MACE-MPA-0 (machine-learned potential) run on 51R-CSi, +0.5% biaxial strain in the (0001) plane finished: energy relative to the unstrained cell = 0.942 meV/atom, mean in-plane stress, positive in tension = 2.834 GPa
PBEsol run on ordered In₀.₅Ga₀.₅N (#115), +2% uniaxial strain along [110] finished: lattice constant a = 3.361 Å, lattice constant c = 4.752 Å, density = 6.579 g/cm³, mean distance to the nearest neighbour = 2.020 Å, shortest distance from N to its first shell of neighbours = 1.979 Å, longest distance from N to its first shell of neighbours = 2.144 Å
MACE-MPA-0 (machine-learned potential) run on Si₂Ti₃V₂W (#6) (remark: doubtful) finished: shear modulus (Hill average) = 47.27 GPa, Young's modulus (Hill average) = 128.2 GPa, Poisson's ratio (Hill average) = 0.356, longitudinal speed of sound in a polycrystal = 5.550 km/s, transverse speed of sound in a polycrystal = 2.626 km/s, elastic Debye temperature = 359.1 K
LDA run on rutile O₂Ti, -3% biaxial strain in the (110) plane finished: lattice constant a = 4.513 Å, lattice constant c = 2.835 Å, density = 4.597 g/cm³, mean distance to the nearest neighbour = 1.894 Å, shortest distance from O to its first shell of neighbours = 1.880 Å, longest distance from O to its first shell of neighbours = 1.964 Å [observed: unstrained O2Ti (rutile, P42/mnm): a = 4.58 Å, density = 4.25 g/cm³ (synthetic)]
LDA run on 2H-Se₂W, +3% biaxial strain in the (0001) plane, other dimensions held (remark: without LO-TO splitting) finished: highest zone-center phonon = 301 cm-1 [observed: unstrained Se2W (P63/mmc): highest zone-centre phonon = 310 cm⁻¹ (resonant Raman scattering)]
PET-OMAD-S (machine-learned potential) run on ordered CdSe₀.₇₅S₀.₂₅ (#221), -1% biaxial strain in the (001) plane finished: volume = 21.4 Å³/atom
PBE run on O₂Si (#1), -3.6% biaxial strain in the (001) plane, other dimensions held finished: calculated smallest direct gap = 6.481 eV [observed: unstrained O2Si (P42/mnm): optical gap = 8.75 eV (single crystal, 290 K, optical absorption threshold)]
r²SCAN+D4 run on NaI (P63/mmc) finished: energy relative to the rocksalt structure = 61.96 meV/atom